DFT results

cubic pyrochlore Cd2O7Re2 / HSE06 / volume 12.1 Å³ per atom [observed: volume = 12.13 Å³/atom (diffraction)]
calcite calcium carbonate, r2SCAN-optimized structure / AFQMC (remark: in a supercell of 10 atoms, carried to the infinite crystal by the RPA) / volume 12.2 Å³ per atom [observed: volume = 12.27 Å³/atom (diffraction)]